First-principles data

According to DFT (r2SCAN), an In atom occupying a Sc lattice site (5-fold site) in trigonal Sc5Te3 (space group P-31m) (1-in-30 replacement) has an a-axis length of 8.548 Å, a lattice parameter c of 5.818 Å and a volumetric strain based on volume per atom of 1.303 %. At the HISS level, hexagonal IrCo (space group P-6m2) shows a magnetic moment of 1.43 Bohr magnetons per atom. According to DFT (r2SCAN), ThCrS3 (space group Pnma) (remark: not the ground state) has a magnetic moment of 0.80 Bohr magnetons per atom. At the DFT (r2SCAN) level, a Cd atom occupying a Ge lattice site in tetragonal MoGe2 (1-in-18 replacement) shows an a-axis length of 3.324 Å, a lattice parameter c of 8.297 Å, a ⟨d⟩ from the doped site to its 10 NNs of 2.786 Å and a volumetric strain based on volume per atom of 1.555 %. According to HSE06+D3(BJ), VSnS4 (space group C2/m) (remark: doubtful: it includes the strain energy of another functional's geometry) has a formation energy per atom of -0.72 eV per atom. According to DFT (r2SCAN), Hg substituting for Cd in K2NaCdF6 (space group I4/m) (1 in 4) has a substitutional energy of 1.90 eV. According to SG4, monoclinic ordered Sn0.5Ge0.5 (space group C2/m) has a density of states within about 0.4 eV of the Fermi energy of 0.074 states/eV per atom. According to DFT (r2SCAN), monoclinic CaCoF5 (space group C2/c) (remark: not the ground state) has a maximum local spin moment of 3.179 μ_B. According to DFT (r2SCAN), hexagonal Mg2Ni3P(10-10) (space group P6_3/mmc) (8.5-Å-thick slab) has a mean nearest-neighbor separation of 2.385 Å, a height difference between the highest and lowest nuclei in the film of 7.247 Å and a minimum distance between any two atoms of 2.181 Å. At the r2SCAN+rVV10 level, tetragonal LaY4Ag (space group P4/mmm) shows a density of states within about 0.4 eV of the Fermi energy of 1.377 states/eV per atom. At the DFT (r2SCAN) level, tetragonal CdZn4Se4Te(100) (space group I-4m2) (6.2-Å-thick slab) shows a computed energy gap of 1.81 eV. According to v2-sregTM, orthorhombic MgH2OCl2(001) (space group Pnma) (5.6-Å-thick slab) has an EA of 1.67 eV. At the optB88-vdW level, rhombohedral Sc4Ir2In (space group R-3m) shows a density of states within about 0.4 eV of the Fermi energy of 0.619 states/eV per atom. According to DFT (r2SCAN), monoclinic BeZnTe2(010) (space group Cm) (10.3-Å-thick slab) has a computed minimum vertical band gap of 2.593 eV. According to SevenNet-0 (machine-learned potential), neutral antisite Sc on the Co sublattice in orthorhombic Sc5Co2Ag (space group Fmmm) (supercell size: 32 atoms, reference: pure elements) has a defect formation enthalpy ΔHf of 1.93 eV. According to HSE06+D3(BJ), a neutral Cl monovacancy (site 2 of 3) in monoclinic MoS2Cl3 (space group P2_1/c) (supercell of 24 atoms) has a computed largest spacing between adjacent energy levels near the Fermi level of 1.818 eV, a computed occupied-unoccupied gap of 1.818 eV, a total magnetic moment per cell of 1 μ_B and a maximum local spin moment of 0.964 μ_B. According to DFT-LDA, a neutral Zn monovacancy (site 1 of 2) in orthorhombic ordered Mg0.5Zn0.5O (space group C222) (supercell size: 24 atoms, reference: pure elements) (remark: doubtful: it includes the strain energy of another functional's geometry) has a defect formation enthalpy ΔHf of 6.35 eV. At the r2SCAN+SOC level, tetragonal Ir4CuAl5(110) (space group P4/mmm) (6.3-Å-thick slab) shows a computed energy gap of 0.00 eV. Experiment gives Bi2Se2Te (alloy, R-3m) a band gap of 0.25 eV (ARPES at 10-80 K). At the DFT (r2SCAN) level, tetradymite-type Bi2Se2Te shows a computed largest spacing between adjacent energy levels near the Fermi level of 1.025 eV and a computed occupied-unoccupied gap of 1.025 eV. According to MACE-MPA-0 (machine-learned potential), a neutral Ru monovacancy (site 2 of 8) in orthorhombic ordered W0.75Mo0.25Ru3 (space group Pmm2) (supercell size: 32 atoms, reference: pure elements) has a defect formation enthalpy ΔHf of 2.87 eV. At the DFT (r2SCAN) level, a Hg atom occupying an In lattice site (site 2 of 3) in hexagonal Pt3In2 (space group P6_3/mmc) (1-in-16 replacement) shows a density of states within about 0.4 eV of the Fermi energy of 0.266 states/eV per atom. At the DFT (r2SCAN) level, a sheet of Mo2SeTe3 (space group C2/m) (2 layers) shows an E_vac − E_VBM of 5.24 eV. According to revPBE0, a N atom occupying a S lattice site (site 4 of 6) in trigonal ZrSn4S6Se4 (space group P3m1) (1-in-18 replacement) has a computed largest spacing between adjacent energy levels near the Fermi level of 1.947 eV, a computed occupied-unoccupied gap of 1.947 eV, a total magnetic moment per cell of 1 μ_B and a maximum local spin moment of 0.802 μ_B. At the DFT (PBEsol) level, hexagonal Ti2PtAl3(10-10) (space group P6_3/mmc) (13.4-Å-thick slab) shows an E_surf of 1.72 J m⁻². At the DFT (r2SCAN) level, neutral antisite Tl on the K sublattice (site 1 of 2) in rhombohedral K2TlAsCl6 (space group R3) (supercell size: 30 atoms, reference: pure elements) shows a defect formation enthalpy ΔHf of 2.16 eV. At the GAM level, trigonal ordered Mg0.25Zn0.75Te(11-20) (space group P3m1) (10.8-Å-thick slab) shows an EA of 3.31 eV. According to DFT (PBEsol), a neutral Pt vacancy (site 3 of 3) in La2Pt4AuSn3 (space group P-4m2) (30-atom cell, from the pure elements) has a defect formation enthalpy ΔHf of 1.39 eV. At the DFT (PBEsol) level, a P atom occupying a C lattice site (6-fold site) in rhombohedral Al8C3N4 (space group R-3m) (1-in-9 replacement) shows a density of states within about 0.4 eV of the Fermi energy of 0.129 states/eV per atom. At the DFT (r2SCAN) level, SrCaCu2Cl8 (space group I422) shows a reflectance at 589 nm of 11.78 %, a 589 nm refractive index of 1.986, a k at 589 nm of 0.297, a 193 nm refractive index of 2.350 and a k at 193 nm of 0.226. According to DFT (r2SCAN), tetragonal Zr2TiAu(110) (space group P4/mmm) (4.4-Å-thick slab) has a mean nearest-neighbor separation of 2.793 Å, a height difference between the highest and lowest nuclei in the film of 2.236 Å and a minimum distance between any two atoms of 2.730 Å. According to hybrid DFT (HSE06), tetragonal HfGeS(100) (space group P4/nmm) (3.6-Å-thick slab) has a WF of 4.48 eV. According to DFT (r2SCAN), tetragonal Sc2MoMn(110) (space group P4mm) (8.5-Å-thick slab) has a WF of 3.54 eV.